Simulation summary

formula  symmetry  system  method  remark  result  experiment
rhombohedral GaInSe2  No. 160  bromine substitutional on selenium (next to 3 Ga), +2% biaxial strain in the (0001) plane (indexed on the ordered cell), 1 in 14  PBE+D4  doubtful: it includes the strain energy of another functional's geometry  substitution energy E_sub 0.62 eV  -
rhombohedral antimony selenide  -  two-dimensional structure, thickness 1 layer  DFT (LDA)  -  ionisation energy 5.64 eV  Sb2Se3 (orthorhombic, Pbnm setting, Pnma): ionisation energy 5.13 eV ((100) face, XPS valence band edge and secondary electron cut-off)
rhombohedral zinc indium sulfide  -  two-dimensional structure, thickness 1 layer  DFT (LDA)  doubtful  work function 6.95 eV  -
monoclinic sodium antimonite (NaSbO2)  No. 15  (001) slab, film thickness 8.7 Å  DFT-PBEsol  -  calculated Eg (direct) 1.901 eV  -
trigonal Pb2K2PSb(11-20) slab  No. 156  film thickness 4.4 Å  DFT-PBE  -  EA 2.72 eV  -
monoclinic ZrSi2N4  No. 9  -  HSE06@PBE  -  calculated band gap Eg 3.07 eV  -
rhombohedral Sb2SeTe2  No. 160  two-dimensional structure, 3-layer  vdW-DF-cx  doubtful  ionisation energy 5.38 eV  -
GaAlSbAs  R3m  (11-20) surface, 6.3 Å film  PET-OMat-S (machine-learned potential)  -  γ_surf 0.55 J m⁻²  -
MgZnO2  P3m1  (11-20) surface, 6.6 Å film  MACE-MPA-0 (machine-learned potential)  -  γ_surf 1.13 J m⁻²  -
trigonal Ga4SbAs3  No. 156  germanium substitutional on gallium (site 3 of 4), 1 in every 16 substituted  DFT (LDA)  doubtful  total spin moment ms of the cell 0.001 Bohr magnetons; largest atomic spin magnetic moment 0.000 Bohr magnetons  -
LiAg2  P2/m  (001) surface, 20.2 Å film  DFT (LDA)  -  work function 3.62 eV  -
tetragonal tungsten disilicide  -  neutral nitrogen interstitial defect, biaxially strained by -1.2% in the (001) plane, supercell of 27 atoms, tungsten-rich  PET-OMAD-S (machine-learned potential)  -  E_form 2.77 eV  -
trigonal Sc2Ge2S5  No. 164  -  DFT (LDA)  doubtful: it includes the strain energy of another functional's geometry  E_f -1.25 eV atom⁻¹  -
orthorhombic Al4GaSb5(100) slab  No. 44  film thickness 6.5 Å  SCAN  doubtful: it includes the strain energy of another functional's geometry  γ_surf 0.70 J m⁻²  -
Ti2CN  Pmmn  -  DFT-r2SCAN  doubtful: it includes the strain energy of another functional's geometry  E_f -1.53 eV atom⁻¹  -
YAP (yttrium orthoaluminate)  -  -  revPBE  -  calculated Eg (direct) 5.821 eV  -
fluorite-type cobalt disilicide(111) slab  No. 225  film thickness 9.2 Å  DFT-PBEsol  -  γ_surf 1.78 J m⁻²  -
zinc-blende scandium nitride  -  -  DFT-HSE06  -  calculated max. energy gap near EF 3.636 eV; calculated HOMO-LUMO gap 3.636 eV  ScN (rock salt, Fm-3m): band gap 1.2 eV (ARPES)
GaInO3 II  -  -  SevenNet-l3i5 (machine-learned potential)  -  E_f -1.72 eV atom⁻¹  -
MnTe  P63/mmc  (11-20) surface, 4.1 Å film  DFT-PBEsol  not the ground state  γ_surf 0.39 J m⁻²  -
trigonal BAlAsSb(11-20) slab  No. 156  film thickness 7.5 Å  DFT (LDA)  -  ionisation energy 4.71 eV  -
hexagonal SnGe  No. 186  phosphorus substitutional on germanium, 25% P substitution  optB86b-vdW  -  calculated HOMO-LUMO gap 0.000 eV  -
orthorhombic zirconium titanate (ZrTiO4)  No. 51  (100) slab, film thickness 3.9 Å  DFT-PBEsol  -  γ_surf 0.70 J m⁻²  -
trigonal AlSrGeH(11-20) slab  No. 156  film thickness 4.2 Å  DFT-PBEsol  -  EA 3.28 eV  -
orthorhombic TiV2HfO8  No. 47  -  DFT-PBEsol  -  magnetization M 0.17 Bohr magnetons per atom  -
trigonal NiRu2(11-20) slab  No. 164  film thickness 3.9 Å  DFT-PBE  -  work function 4.30 eV  -
Li3LaCSe  Cm  As substituting for Se, 1 in 4  DFT-PBE  -  substitution energy E_sub 1.83 eV  -
hexagonal Al2BaP2  No. 194  -  DFT-PBE  -  cell volume per atom 24.6 Å³/atom  -
ScAlO3  C2/m  -  DFT-PBE  -  unit-cell edge length a 11.04 Å; unit-cell parameter b 3.023 Å; lattice constant c 6.636 Å; mass density 3.733 g/cm3; average distance from each atom to its closest neighbor 1.928 Å; lattice parameter β (conventional cell) 105.4 deg  ScAlO3 (perovskite, Pnma): density 4.28 g/cm³
BC8 silicon  -  -  DFT-r2SCAN  -  unit-cell edge length a 6.643 Å  a = 6.636 Å (bc8)
orthorhombic Ag2Pd  No. 71  -  EAM (force field)  -  cell volume per atom 16.1 Å³/atom  -
In2GaAs3  I-4m2  neutral As vacancy (next to 2 Ga and 2 In), 30-atom cell, from the pure elements  PBE+D3(BJ)  doubtful: it includes the strain energy of another functional's geometry  E_form 2.20 eV  -